Computed values

compound, symmetry, method, result, experiment
B₂GeO₆Sr, #148, HSE06, calculated minimum direct band gap 6.84 eV, -
I₅PSr₄, #12, HSE06, calculated minimum direct band gap 2.85 eV, -
Mg₂P₂Zn, #73, HSE06, calculated minimum direct band gap 1.91 eV, -
AlN₃SiSr, #4, HSE06, calculated minimum direct band gap 4.75 eV, -
defect chalcopyrite Ga₂HgS₄, -, HSE06, calculated minimum direct band gap 2.66 eV, "smallest direct gap 2.85 eV (single crystal, 300 K, approximate, onset of direct transitions, Schottky barrier photosensitivity spectrum)"
MoO₆V₃, #146, r²SCANh, calculated minimum direct band gap 1.21 eV; crystal density 5.52 g/cm^3; formation energy ΔE_cp relative to the most competing phases 18 meV per atom, -
Ca₂Ge₂O₁₀SnTi, #2, HSE06, calculated minimum direct band gap 5.06 eV, -
B₂Li₂S₅, #63, r2SCAN, calculated minimum direct band gap 2.81 eV, -
SrAl2O4, C2, HSE06, calculated minimum direct band gap 6.04 eV, SrAl2O4 (P21): band gap 6.5 eV
Cd₂MnTe₃, #156, HSE06, calculated minimum direct band gap 2.01 eV; calculated fundamental gap including spin–orbit effects 1.82 eV, -
LiGe3SbTe5, R3m, HSE06+D3, calculated minimum direct band gap 0.82 eV; crystal density 6.38 g/cm^3; formation energy ΔE_cp relative to the most competing phases 14 meV per atom, -
AgBi₂F₁₂, #2, HSE06, calculated minimum direct band gap 2.72 eV; calculated fundamental gap including spin–orbit effects 2.65 eV, -
BaF₂MoO₅Te, #14, HSE06, calculated minimum direct band gap 3.90 eV; calculated fundamental gap including spin–orbit effects 3.89 eV, -
ordered CuAlTe₀.₅S₁.₅, #5, HSE06, calculated minimum direct band gap 2.38 eV, -
orthorhombic BeN₂Si, -, HSE06, calculated minimum direct band gap 6.66 eV; crystal density 3.26 g/cm^3, "density 3.24 g/cm³ (298 K, X-ray)"
N₃PSi, #31, HSE06, calculated minimum direct band gap 5.43 eV, -
KSbZn, #187, HSE06, calculated minimum direct band gap 1.32 eV; calculated fundamental gap including spin–orbit effects 0.98 eV, -
H₂Mg₅O₆, #166, HSE06, calculated minimum direct band gap 6.26 eV, -
InNaO₆Si₂ pyroxene, -, HSE06, calculated minimum direct band gap 5.81 eV, -
Mg₃O₇Zr₂, #63, HSE06, calculated minimum direct band gap 4.63 eV, -
Mg3HgTe4, P-43m, HSE06, calculated minimum direct band gap 1.95 eV; calculated fundamental gap including spin–orbit effects 1.66 eV, -
CaGeN₂, #122, HSE06, calculated minimum direct band gap 4.03 eV, -
cubic antiperovskite BiNSr₃, -, HSE06, calculated minimum direct band gap 0.94 eV, "band gap 0.89 eV (powder, diffuse reflectance)"
NaN3, R-3m, HSE06, calculated minimum direct band gap 5.81 eV, -
Ge₂O₈V₃, #64, HSE06, calculated minimum direct band gap 1.64 eV; crystal density 5.05 g/cm^3; formation energy ΔE_cp relative to the most competing phases 29 meV per atom, -
Ag₂Se₂SnTe, #36, HSE06, calculated minimum direct band gap 0.75 eV; calculated fundamental gap including spin–orbit effects 0.62 eV, -
Ca3PN, Pm-3m, HSE06, calculated minimum direct band gap 1.63 eV, -
BCrF₅, #15, r²SCAN+U, calculated minimum direct band gap 2.17 eV, -
AlK₂NaO₃, #67, HSE06, calculated minimum direct band gap 4.90 eV, -
F₄MgSr, #36, HSE06, calculated minimum direct band gap 9.15 eV; calculated fundamental gap including spin–orbit effects 9.12 eV, -
As₃KSn₃, #62, HSE06, calculated minimum direct band gap 1.11 eV, -
proustite (Ag₃AsS₃), -, HSE06, calculated minimum direct band gap 2.47 eV, smallest direct gap 2.17 eV (optical absorption)